Computed values

1. SiTeTh in #139: r²SCAN+rVV10 electron occupation of the 6d subshell per thorium atom 2.8, electron occupation of the 5f subshell per thorium atom 0.6, DOS-weighted average of E − E_F over occupied Th 5f states -1.80 eV, electron occupation of the 3p subshell per silicon atom 2.6, DOS-weighted average of E − E_F over occupied Si 3p states -2.17 eV, electron occupation of the 5s subshell per tellurium atom 1.6
2. barium rhenium oxide Ba16Re6O37 in #12: DFT-r2SCAN theoretical band gap E_g 1.69 eV
3. Cs2PtHg in P-3m1: DFT-r2SCAN Drude plasma frequency 2.85 eV, root mean square (RMS) electron velocity on the Fermi surface 5.49 ×10⁵ m/s, ρλ 37.5 ×10⁻¹⁶ Ω m², minimum unscreened plasma frequency 1.37 eV, plasma frequency along the direction where it is highest 4.54 eV, figure of merit ρλ along the optimal transport axis 16.0 ×10⁻¹⁶ Ω m²
4. Ca2Cl5Cs3I2 in #139: DFT-HSE06 theoretical E_g^dir 5.60 eV, theoretical E_gap with SO coupling 5.27 eV, theoretical minimum direct band gap with spin-orbit coupling 5.27 eV
5. Ta6Nb5Au in Immm: DFT-r2SCAN Ta-5d N(E_F) per eV per Ta atom 0.88, Nb-4d N(E_F) per eV per Nb atom 0.96, Au-5d N(E_F) per eV per Au atom 0.17
6. KAcTe2 in P63/mmc: r²SCAN+SOC spin splitting of the valence band 0.00 meV, coefficient α of the SOC-induced valence-band spin splitting 0.00 eV Å, spin splitting Δ_CB 0.00 meV, linear spin-splitting coefficient of the conduction band 0.00 eV Å
7. F2GeO in #4: r²SCAN+rVV10 shifted to the HSE06 gap n(0) 1.52, electronic dielectric constant 2.32, refractive index at 589 nm 1.53, zero-frequency electronic birefringence Δn(0) 0.025, Δn(589 nm) 0.026, constringence 67
8. cerium cobalt oxide CeCoO3 in #63: r²SCAN+U shifted to the HSE06 gap refractive index at 589 nm for light polarized along a 3.00, refractive index at 589 nm for light polarized along b 2.81, n (E ∥ c, λ = 589 nm) 2.87
9. molybdenum chromium nitride MoCr3N in #221: DFT-r2SCAN Mo-4d N(E_F) per eV per Mo atom 0.64, Cr-3d N(E_F) per eV per Cr atom 0.50, N-2p N(E_F) per eV per N atom 0.063
10. C11H11N5O4 in #2: r²SCAN+rVV10 hole effective mass at 2° from the a axis 1.3 m₀, hole effective mass at 7° from the normal to the ab plane 20 m₀
11. Mg2Ir2Si in Immm: DFT-r2SCAN K_0 138 GPa
12. strontium copper germanide SrCu6Ge2 in #123: DFT-r2SCAN CIELAB lightness L* 82, CIELAB a* -3, color parameter b* 5, C* (CIELAB color) 6
13. hafnium selenide HfSe in #109: DFT-HSE06 theoretical band gap E_g 0.16 eV
14. sarcopside-type Ni3O8P2: DFT-HSE06 theoretical E_g^dir 5.31 eV; vs lab value: band gap = 4.74 eV (powder, diffuse reflectance)
15. Na2VBr4 in Cmmm: r²SCAN+U+rVV10 m_e* (DOS) 1.6 m₀, electron effective density of states (Nc) at 300 K 5.2e+19 per cm³, energy offset of the next same-spin conduction band 0.21 eV, energy separation to the opposite-spin conduction band minimum 0.74 eV, m_h* 4.3 m₀, m_h* (DOS) 2.4 m₀
16. Sc2Mo in P4/nmm: DFT-r2SCAN E_form 0.04 eV/atom
17. calcium silver germanide CaAg2Ge2 in #129: DFT-r2SCAN Ca-3d N(E_F) per eV per Ca atom 0.26, Ag-4d N(E_F) per eV per Ag atom 0.092, Ge-4s N(E_F) per eV per Ge atom 0.048, Ge-4p N(E_F) per eV per Ge atom 0.55
18. H3LuO3 in #148: r²SCAN shifted to the HSE06 gap absorption threshold for vertical transitions at α = 1 μm⁻¹ 6.70 eV, theoretical onset energy in excess of the band gap E_g 0.05 eV, absorption threshold for vertical transitions at α = 10 μm⁻¹ 8.42 eV, linear absorption coefficient (direct transitions, 589 nm) 0.00 per μm, photovoltaic efficiency limit of a 0.5 μm film from direct optical transitions 0.0 %
19. intermetallic CaYPtGa in #38: DFT-r2SCAN K_0 67 GPa
20. intermetallic RuPdAl2 in #123: DFT-r2SCAN Pd quadrupolar coupling constant C_Q (absolute value) 105 MHz, position of the highest-frequency peak in the palladium NQR spectrum 31.4 MHz, zz component of the Al electric-field-gradient tensor in its principal axis system 0.65 ×10²¹ V/m², Al-site field-gradient asymmetry parameter 0.00, Al quadrupolar coupling constant C_Q (absolute value) 2.31 MHz, position of the highest-frequency peak in the aluminum NQR spectrum 0.693 MHz
21. strontium zinc antimonide SrZnSb2 in #62: r²SCAN+rVV10 reflectance (λ = 450 nm) 49 %, reflectance (λ = 550 nm) 35 %, reflectance (λ = 633 nm) 40 %, reflectance (λ = 650 nm) 41 %
22. intermetallic Ca2Au3Zn4Sn in #115: DFT-r2SCAN electron occupation of the 5p subshell per tin atom 3.7, DOS-weighted average of E − E_F over occupied Sn 5p states -3.20 eV
23. intermetallic Yb5Ag3 in #140: DFT-r2SCAN Drude plasma frequency 2.18 eV, root mean square (RMS) electron velocity on the Fermi surface 2.28 ×10⁵ m/s, ρλ 26.1 ×10⁻¹⁶ Ω m², minimum unscreened plasma frequency 2.01 eV, plasma frequency along the direction where it is highest 2.26 eV, figure of merit ρλ along the optimal transport axis 24.2 ×10⁻¹⁶ Ω m²
24. CdCl2O2Ra2 in #12: r²SCAN+rVV10 hole effective mass along [010] 3.4 m₀, hole mass 13° off the bc-plane normal 3.8 m₀, m_h* (13° from c) 11 m₀